First-principles data

Calculations on InScGaAlS6 in R3 with DFT-PBEsol (remark: doubtful) yield a harmonic average of the effective mass of holes over crystal directions of 0.968 m₀. With DFT-HSE06, we obtain for ordered ReS0.25Te1.75 in P3m1 a highest spin magnetic moment among all atomic sites of 1.168 Bohr magnetons. Calculations on CdSn3S4 in R-3m (-3% uniaxial strain along [0001]) with PET-MAD-S 1.6 (machine-learned potential) yield an average volume per atom of 23.3 Å³ per atom. With PW91, we obtain for HfWC2 in P4/mmm (at the lattice parameters of HfTiC2) an electronic DOS in a window of about ±0.2 eV centered on the Fermi energy of 0.369 states/eV per atom and a Fermi velocity averaged over the Fermi surface of 7.440 10⁵ m/s. Calculations on V3RuCN3 in P3m1 with r²SCAN+rVV10 yield an electronic DOS in a window of about ±0.2 eV centered on the Fermi energy of 0.572 states/eV per atom. With DFT-r2SCAN, we obtain for Ti3N2O3 in Cm (remark: doubtful) a harmonic average of the effective mass of holes over crystal directions of 1.060 m₀. Calculations on SrTiO3 (strontium titanium oxide) in Amm2 with DFT-PBE (remark: doubtful) yield a harmonic average of the effective mass of holes over crystal directions of 1.221 m₀. With PBE0, we obtain for ordered Ge0.5Si0.5O2 in P-6m2 (at a pressure of 8 GPa) a calculated energy gap of 7.45 eV. With DFT (LDA), we obtain for In2AlNSb2 in I-4m2 a heat of formation of 0.07 eV per atom. With DFT (LDA), we obtain for InGaNAs in P3m1 a lowest optical phonon frequency at Γ (imaginary shown as negative) of 37.81 cm^-1. Calculations on SrRuO3 in I4/mcm with SevenNet-0 (machine-learned potential) yield an average volume per atom of 12.5 Å³ per atom. As measured, SrRuO3 (Pnma) has a volume of 12.08 Å³/atom (diffraction). With DFT (LDA), we obtain for Sr2RhO4 in I4/mmm an electronic DOS in a window of about ±0.2 eV centered on the Fermi energy of 0.583 states/eV per atom, an electron spin polarization in an energy window around E_F of -13.03 % and a highest spin magnetic moment among all atomic sites of 0.306 Bohr magnetons.